Simulation summary

Pb2ZrTiO6 [Pmm2], +1.6% biaxial strain in the (001) plane; PBEsol; cell volume per atom: 14 Å^3/atom
Ru₂GeSi [P2₁, monoclinic]; GW (G₀W₀@PBEsol) (remark: doubtful: the step to a band edge, which was taken from another method's bands, may not hold here); theoretical band gap: 0.3 eV; vs measured: RuSi0.5Ge0.5 (alloy, P213): band gap 0.2 eV (electrical transport)
barium lead fluoride (Ba₃PbF₈) [Pm3̄m, cubic]; PBEsol+D3; theoretical Eg^dir: 5.819 eV
lanthanum iron aluminum oxide (La₂FeAlO₆) [Fm3̄m, cubic], pressurized to 2.5 GPa; r²SCAN+rVV10; magnetization M: 0.5 μB per atom
H2HgSiO4 [Pm]; PBEsol; effective mass of electrons: 0.31 m0
potassium silver bromide (KAgBr₂) [P3̄m1, trigonal]; PBEsol; static εr: 8
tin monophosphide [P6̄m2, hexagonal]; PBEsol; E_f: 0.1 eV/atom
Zn₅S₄Se [R3m, rhombohedral], uniaxially strained by +1% along [0001]; PBEsol; cell volume per atom: 20 Å^3/atom
AlAsO4 [P3121]; r2SCAN; theoretical Eg^dir: 4.975 eV
HfSSe, 2D sheet; r2SCAN; electron affinity χ: 5.0 eV
Pt₂SSe₂Te [P3m1, trigonal]; LDA; cell volume per atom: 20 Å^3/atom
CdZnTi2O6 [R3]; MACE-MPA-0 (machine-learned potential) (remark: without LO-TO splitting); ω_max(Γ): 687 1/cm
cubic rhenium trioxide; LDA (remark: doubtful); average DOS within approximately ±0.2 eV of the Fermi level: 0.205 states/eV per atom
intermetallic Li₄Pd₂AgAl [R3̄m, rhombohedral]; MACE-MPA-0 (machine-learned potential); lowest Γ-point phonon frequency excluding acoustic modes (imaginary reported as negative): 64.28 1/cm
Ge2SSe [Cc]; WC; effective mass of electrons: 0.23 m0
TaPt3S2Se6 [Pm], +2% biaxial strain in the (010) plane, other dimensions held; PBE+D3(BJ); mean nearest-neighbor separation: 2.464 Å; distance from selenium to the closest atom in its first coordination shell: 2.484 Å; longest Se–X distance (X = first-shell neighbor): 3.164 Å
In₄AlAs₂Sb₃ [Cm, monoclinic]; PBEsol; lattice parameter a: 14.68 Å; cell length b: 4.452 Å; unit-cell edge length c: 10.86 Å; theoretical density: 5.392 g/cm3; mean nearest-neighbor separation: 2.630 Å; β angle of the conventional unit cell: 119.7 °
La2CoAlO6 [P4/mmm], at 4 GPa; PBE (remark: doubtful); average DOS within approximately ±0.2 eV of the Fermi level: 0.198 states/eV per atom; maximum atom-resolved spin moment: 0.000 μ_B; spin polarization ratio near the Fermi energy: -22.31 %
NbCoNiAl [P4mm]; PBEsol; theoretical band gap: 0.0 eV
intermetallic CaLa₂HfZn₄ [R3̄m, rhombohedral], uniaxially strained by +2% along [0001]; MACE-MPA-0 (machine-learned potential); cell volume per atom: 24 Å^3/atom
fluorite-type iridium oxide; WC; average DOS within approximately ±0.2 eV of the Fermi level: 0.472 states/eV per atom; average vF: 4.593 10⁵ m/s
InBAs₂ [P4̄m2, tetragonal]; PBE; lowest Γ-point phonon frequency excluding acoustic modes (imaginary reported as negative): 72.98 1/cm
Cu2AlGaS4 [I-4], -1% biaxial strain in the (001) plane; PBE (remark: doubtful); direction-averaged optical dielectric constant: 7.607; long-wavelength refractive index n∞ averaged over polarisation directions: 2.758
cubic perovskite lanthanum aluminate; PET-OMat-S (machine-learned potential); Hill-averaged shear modulus GH: 126.3 GPa; E_VRH: 310.9 GPa; structural energy difference relative to the Imma form: 6.38 meV atom⁻¹; Poisson's ratio (Voigt–Reuss–Hill average): 0.231; longitudinal sound speed in the polycrystalline material: 7.496 km/s; transverse sound velocity vt of the polycrystalline aggregate: 4.434 km/s
HfTi5N6 [C2/m]; PET-MAD-S 1.6 (machine-learned potential); cell volume per atom: 10 Å^3/atom
SnSTe, 2D sheet; WC; average DOS within approximately ±0.2 eV of the Fermi level: 0.652 states/eV per atom
In3GaN4 [Pm], -1% biaxial strain in the (001) plane; GFN1-xTB (tight binding); cell volume per atom: 16 Å^3/atom
wurtzite aluminum arsenide [P6₃mc, hexagonal], (0001)-plane biaxial strain: +3%; PBEsol; lattice parameter a: 4.128 Å; unit-cell edge length c: 6.496 Å; theoretical density: 3.530 g/cm3; mean nearest-neighbor separation: 2.475 Å; distance from aluminum to the closest atom in its first coordination shell: 2.475 Å; longest Al–X distance (X = first-shell neighbor): 2.506 Å; vs measured: unstrained AlAs (zincblende, F-43m): density 3.76 g/cm³
potassium sodium chromium oxide (KNaCrO₃) [C2/c, monoclinic]; r2SCAN; maximum atom-resolved spin moment: 2.000 μ_B
Li2PbNb2O7 [I4/mmm]; r2SCAN; E_f: -2.5 eV/atom
intermetallic NbBi [I4₁md, tetragonal], (001)-plane biaxial strain: +1.6%; PET-MAD-S 1.6 (machine-learned potential) (remark: without LO-TO splitting); ω_max(Γ): 214 1/cm
Li2AgCl3 [Immm], +2.4% biaxial strain in the (100) plane, other dimensions held; PBE; effective mass of electrons: 0.44 m0